ThSiO4 [No. 14], temperature: 600 / r²SCAN / highest principal lattice thermal conductivity (LTC) at 600 K from an r2SCAN phonon BTE calculation: 2.58 W/mK / mean κ_lat at 600 K with no phonon–isotope scattering (r2SCAN phonon BTE): 2.21 W/mK / proportion of heat-carrying phonon scattering due to four-phonon interactions in an r2SCAN BTE calculation at 600 K: 10 % / phonon mean free path at 50% cumulative lattice thermal conductivity at 600 K (BTE, r2SCAN): 10.1 nm
KIrB [No. 129] / GGA-PBEsol / heat of formation: -0.17 eV atom⁻¹
Ca2Cd2N [No. 166] / r²SCAN / heat of formation: -0.58 eV atom⁻¹
ordered In0.5Ga0.5Se [No. 31] / HSE / calculated band gap Eg: 1.70 eV
MgHfBi [No. 139] / r²SCAN / current spin polarisation (positive for majority spin): 0.0 % / min. plasma freq. over all directions: 0.56 eV / largest plasma energy ħω_p along any direction: 4.63 eV / ρλ product: 23.4 10⁻¹⁶ Ω m² / best-axis resistivity scaling figure of merit ρ0 × λ: 15.7 10⁻¹⁶ Ω m² / worst-axis ρλ product: 910.1 10⁻¹⁶ Ω m²
LiMg3Ge [No. 129] / r²SCAN / cell volume per atom: 21.7 A^3/atom
Na2BaUOS4 [No. 123] / r²SCAN / net spin moment: 0.00 μ_B/atom
Pb2TeI2 [No. 166], temperature: 300, bands: hse06, carriers: holes, doping: 19 / derived from HSE06+D3 and from r2SCAN's bands fitted to HSE06's (with spin-orbit coupling) / calculated band gap with SOC: 1.01 eV
Cs2ZnTe2 [Ibam] / HSE / calculated band gap Eg: 3.03 eV
KIO3 [No. 7] / r²SCAN / max. k_t²: 25.7 % / largest d33 over all crystal orientations: 24.7 pC/N / e33,max: 0.98 C m⁻² / max. clamped-film piezoelectric constant e31,f: 0.25 C m⁻² / g33,max: 280.3 mV m/N / highest thin-film figure of merit for energy harvesting (e31,f²/ε): 0.7 GPa
NbS2ICl [No. 2] / derived from perturbation theory for the dielectric response (r2SCAN) / principal refractive index difference nz − ny (nx ≤ ny ≤ nz): 0.222
NaLaRhH6 [No. 47] / r2SCAN+rVV10 / cell volume per atom: 10.7 A^3/atom
Rb2UTiO6 [No. 99] / HSE / calculated band gap Eg: 3.51 eV
(H3O)PbI3 [No. 146] / GGA-PBE / net spin moment: 0.00 μ_B/atom
Zr2BeB3 [Pmm2] / r²SCAN / volumetric mass density: 5.65 g/cm³ / energy relative to the most stable decomposition products: 14 meV/atom / cohesive energy Ec: 6.48 eV atom⁻¹ / density of states at the Fermi level: 0.25 per eV per atom
TiVC2 [No. 166] / r²SCAN / heat of formation: -0.76 eV atom⁻¹
L21 PrAg2In / r²SCAN (remark: 4f moments left out) / net spin moment: 0.00 μ_B/atom
Ba2ZnTeO6 [No. 225] / r2SCAN+rVV10 / cell volume per atom: 13.4 A^3/atom
BeThO3 [No. 221] / HSE / cell volume per atom: 9.5 A^3/atom
Tl2Te4Br [No. 65] / r2SCAN+rVV10 / net spin moment: 0.00 μ_B/atom
YAgTe2 [P-3m1] / HSE / calculated band gap Eg: 1.18 eV
Na2Lu2B2TeO10 [No. 14] / r²SCAN / heat of formation: -2.63 eV atom⁻¹
LaPaN2Se [No. 99] / r2SCAN+rVV10 / volumetric mass density: 7.25 g/cm³ / cohesive energy Ec: 6.73 eV atom⁻¹
Na8PdBi7Sb2 [No. 123] / r2SCAN+rVV10 / net spin moment: 0.00 μ_B/atom
CaCdH [No. 63] / r²SCAN / cell volume per atom: 20.5 A^3/atom
Zr2TiTc2 [No. 107] / a learned potential, harmonic, on a structure that the potential relaxed and DFT didn't / lowest zone-center optical phonon frequency (MLIP, imaginary shown as negative): 80 cm-1 / maximum phonon frequency at Γ from a machine-learned interatomic potential (no NAC): 287 cm-1 / phonon ω_min over cell-doubling q (ML potential, < 0 if imaginary): 41 cm-1 / frequency of the most unstable phonon mode with a machine-learned interatomic potential (negative, or 0 if all modes are stable): 0 cm-1 / MLIP maximum phonon frequency: 291 cm-1 / ⟨ωph⟩ (ML potential): 169 cm-1
ZrCuGa2 [No. 123] / r²SCAN / volumetric mass density: 7.64 g/cm³ / energy relative to the most stable decomposition products: 23 meV/atom / cohesive energy Ec: 4.29 eV atom⁻¹ / density of states at the Fermi level: 0.32 per eV per atom
Tb2GeTe [No. 166] / r2SCAN+rVV10 / volumetric mass density: 7.81 g/cm³ / energy relative to the most stable decomposition products: -28 meV/atom / density of states at the Fermi level: 0.11 per eV per atom
Hg3O [No. 12], non-spin-polarized / r2SCAN+rVV10 / volumetric mass density: 12.52 g/cm³ / cohesive energy Ec: 1.44 eV atom⁻¹ / density of states at the Fermi level: 0.146 per eV per atom
CdP4 [P21/c] / HSE / calculated lowest direct bandgap: 1.22 eV / volumetric mass density: 3.80 g/cm³; vs expt.: band gap = 0.91 eV, density = 3.9 g/cm³ (monoclinic)
NaBi2InO6 [No. 4] / r²SCAN / heat of formation: -1.40 eV atom⁻¹
CaPtCd [No. 189] / r²SCAN / volumetric mass density: 8.73 g/cm³ / energy relative to the most stable decomposition products: -17 meV/atom / cohesive energy Ec: 3.74 eV atom⁻¹ / density of states at the Fermi level: 0.30 per eV per atom